Simulation summary

At the r²SCAN level, TaReO$_{6}$ (tantalum rhenium oxide) (R3, rhombohedral) shows a calculated energy band gap of 1.9 eV.
According to r²SCAN+rVV10, GdBi7MnGe7Te20 (Cm, #8) has a calculated energy band gap of 0.9 eV.
According to HSE, In4Sb2S9 (P-3c1) has a calculated energy band gap of 1.5 eV.
According to r²SCAN, Co$_{2}$MnGe (cobalt manganese germanide) (Cmcm, orthorhombic) has a calculated energy band gap of 0.0 eV. Experiment gives Co2MnGe (L21 Heusler, Fm-3m) a band gap of 0 eV (metallic, no gap).
At the HSE level, AsP6 (P2) shows a calculated energy band gap of 2.0 eV.
At the HSE level, CuAsSe (Pbcn) shows a calculated energy band gap of 0.6 eV.
According to r²SCAN, Cu$_{2}$Se$_{4}$SiZn (I-4, tetragonal) has a calculated energy band gap of 1.1 eV. Experiment gives Cu2Se4SiZn (orthorhombic, wurtzite-derived, Pmn21) a band gap of 2.2 eV.
According to r²SCAN+rVV10, MgIn4Te4 (C2/m) has a calculated energy band gap of 0.5 eV.